Simulation summary

WAs [I4_1md]
functional: r²SCAN+SOC
atomic volume: 16.2 Å³ per atom

LiCd2GaTe4 [I-4]
functional: LDA
atomic volume: 30.6 Å³ per atom

C6H3F3 [C2/c]
functional: r²SCAN+D3(BJ)
atomic volume: 10.7 Å³ per atom
experiment: volume 11.65 Å³/atom (233 K, diffraction)

ZnAl2SiN4 [I-42m]
functional: optPBE-vdW
atomic volume: 10.6 Å³ per atom

Au2GaTe3 [Cc]
functional: r2SCAN
atomic volume: 29.9 Å³ per atom

copper(I) azide (CuN3) [I4_1/amd], at 8 GPa
functional: r²SCAN+rVV10
atomic volume: 9.7 Å³ per atom

Sc2RuFeO6 [P4/mmm]
functional: r2SCAN
atomic volume: 11.1 Å³ per atom

ZrTa2SiC4 [P3m1]
functional: HISS
atomic volume: 13.5 Å³ per atom

CdGa2HfO6 [P-6m2]
functional: PBEsol
atomic volume: 12.7 Å³ per atom

TiMoGe2Si2 [F222]
functional: r²SCAN+SOC
atomic volume: 14.6 Å³ per atom

Co3Ni7 [Amm2], +2% uniaxial strain along [100]
functional: PBEsol
atomic volume: 10.4 Å³ per atom

Hf3Co2Ni2Si5 [Pmm2], at 12 GPa
functional: SevenNet-l3i5 (machine-learned potential)
atomic volume: 14.5 Å³ per atom

HfZrTi2Pd4Cu4Ga4 [I-42m], at 2.5 GPa
functional: PBEsol
atomic volume: 14.4 Å³ per atom

Sr2Ni2SnSi3 [Cm], -1.5% uniaxial strain along [100]
functional: PBEsol
atomic volume: 19.1 Å³ per atom

BaMgAg2Nb2O8 [P-3]
functional: PBEsol
atomic volume: 14.3 Å³ per atom

ZnHfO3 [I4/mcm]
functional: PET-OMAD-S (machine-learned potential)
atomic volume: 12.0 Å³ per atom

Ta2CuCo3Ni2 [Cmmm]
functional: MACE-MPA-0 (machine-learned potential)
atomic volume: 12.4 Å³ per atom

Zr2Ta5 [I4/mmm]
functional: EAM (force field)
atomic volume: 19.2 Å³ per atom

CuAl2-type Ta2Ni [I4/mcm]
functional: EAM (force field)
atomic volume: 15.4 Å³ per atom
experiment: volume 15.69 Å³/atom (diffraction)

CaTiH5 [Imma]
functional: HISS
atomic volume: 11.6 Å³ per atom

Ir3Ni3Cu [Cm]
functional: SevenNet-l3i5 (machine-learned potential)
atomic volume: 12.7 Å³ per atom

Sc3Ga [Pm-3m]
functional: optPBE-vdW
atomic volume: 21.0 Å³ per atom

Ba2Lu2O5 [C2/m]
functional: r2SCAN
atomic volume: 17.9 Å³ per atom

InGeP [P3m1]
functional: PBEsol
atomic volume: 24.6 Å³ per atom

FePt3Ni2 [P1], P1 order
functional: r2SCAN
atomic volume: 13.5 Å³ per atom

MnNi2Al3 [P4/mmm]
functional: HSE06
remark: doubtful: the cell isn't fully relaxed
atomic volume: 12.8 Å³ per atom

copper molybdate (CuMoO4) [C2/c]
functional: rVV10
atomic volume: 12.1 Å³ per atom
experiment: CuMoO4 (P-1): volume 12.68 Å³/atom (diffraction)

Hf9Ni11 [I4/m], at 6 GPa
functional: PET-OMAD-S (machine-learned potential)
atomic volume: 14.6 Å³ per atom

C24H15F6O8PTe8 [P-1]
functional: r²SCAN+D3(BJ)
atomic volume: 13.1 Å³ per atom

MgAlInHfO6 [R3]
functional: PBEsol
atomic volume: 11.0 Å³ per atom

Li4Zn3 [R-3m], started as R-3m
functional: WC
atomic volume: 14.1 Å³ per atom

Ge7Si4C3 [R3m], +1.6% biaxial strain in the (0001) plane
functional: r2SCAN
atomic volume: 17.7 Å³ per atom